At the r²SCAN+rVV10 level, N2S3Cl in No. 61 shows a mean atomic volume of 19 Å3/atom. In experiments on it, the volume is 19.44 Å³/atom (diffraction). According to r²SCAN+rVV10, pentahydrite (MgSO4·5H2O) has a mean atomic volume of 8 Å3/atom. According to r2SCAN, holmium orthovanadate in No. 141 has a mean atomic volume of 13 Å3/atom. Experimentally, HoVO4 (I41/amd) has a volume of 12.98 Å³/atom (diffraction). According to r²SCAN+U+rVV10, NiZrF7 in No. 4 has a mean atomic volume of 12 Å3/atom. At the r²SCAN+rVV10 level, MnV2S4 in No. 12 shows a mean atomic volume of 17 Å3/atom. At the HSE06 level, Ba2Tc2O3(PO4)2 in No. 166 shows a mean atomic volume of 15 Å3/atom. At the r2SCAN level, CrAl3 in No. 139 shows a mean atomic volume of 15 Å3/atom. According to r2SCAN, TlYNbO2 in No. 8 has a mean atomic volume of 18 Å3/atom. According to r2SCAN, Al3C2 in No. 164 has a mean atomic volume of 12 Å3/atom. At the r2SCAN level, Ti6AlSb in No. 200 shows a mean atomic volume of 18 Å3/atom. According to r2SCAN, Ba3SrCu2Se4 in No. 1 (non-spin-polarized) has a mean atomic volume of 31 Å3/atom. At the r2SCAN level, MoFe3Al6Si2 in No. 129 shows a mean atomic volume of 13 Å3/atom.